Calculated properties

- HfZrO4 (space group P-4m2), +1.6% biaxial strain in the (001) plane: GGA-PBE a-axis length 3.663 Å, unit-cell parameter c 5.223 Å, crystallographic density Dx 7.906 g/cc, mean nearest-neighbor separation 2.087 Å, smallest first-neighbour distance of hafnium 2.082 Å, distance from Hf to its farthest first-shell neighbor 2.082 Å
- MoTiHf2Si4 (space group Pm, #6), +1% isotropic strain within the (001) plane: r²SCAN a-axis length 5.126 Å, unit cell dimension b 3.752 Å, unit-cell parameter c 6.576 Å, crystallographic density Dx 8.050 g/cc, mean nearest-neighbor separation 2.525 Å, smallest first-neighbour distance of molybdenum 2.631 Å
- SnGeSi2O8 (space group Pmmm): GGA-PBEsol a-axis length 2.869 Å, unit cell dimension b 6.231 Å, unit-cell parameter c 6.300 Å, crystallographic density Dx 5.536 g/cc, mean nearest-neighbor separation 1.834 Å, smallest first-neighbour distance of silicon 1.740 Å
- ordered Hf0.25Zr0.75C (space group Pm-3m, #221): r²SCAN a-axis length 4.693 Å, crystallographic density Dx 8.036 g/cc, mean nearest-neighbor separation 2.347 Å
- ordered In0.25Ga0.75Se0.5S0.5 (space group P3m1, #156), uniaxial strain ε = -3% along [1-100]: PBE+D3(BJ) a-axis length 3.674 Å, unit-cell parameter c 15.99 Å, crystallographic density Dx 4.759 g/cc, mean nearest-neighbor separation 2.436 Å, smallest first-neighbour distance of indium 2.493 Å, distance from In to its farthest first-shell neighbor 2.619 Å
- ordered Ta0.25Nb0.75Si0.75Ge0.25 (space group Pm, #6), uniaxial strain ε = +1.2% along [001]: r²SCAN a-axis length 5.014 Å, unit cell dimension b 3.369 Å, unit-cell parameter c 7.734 Å, crystallographic density Dx 7.835 g/cc, mean nearest-neighbor separation 2.587 Å, smallest first-neighbour distance of tantalum 2.603 Å
- antiperovskite GaMn3C, ferromagnetic configuration: GGA-PBEsol a-axis length 3.760 Å, crystallographic density Dx 7.699 g/cc, mean nearest-neighbor separation 2.036 Å [experiment: GaMn3C (Pm-3m): a = 3.891 Å (polycrystal, X-ray diffraction)]
- tetragonal Fe2BaAs2, uniaxial strain ε = +0.8% along [001]: GGA-PBEsol a-axis length 3.891 Å, unit-cell parameter c 12.45 Å, crystallographic density Dx 7.027 g/cc, mean nearest-neighbor separation 2.500 Å, smallest first-neighbour distance of barium 3.349 Å, distance from Ba to its farthest first-shell neighbor 4.317 Å [experiment: unstrained Fe2BaAs2 (tetragonal, I4/mmm): a = 3.957, c = 12.969 Å (175 K)]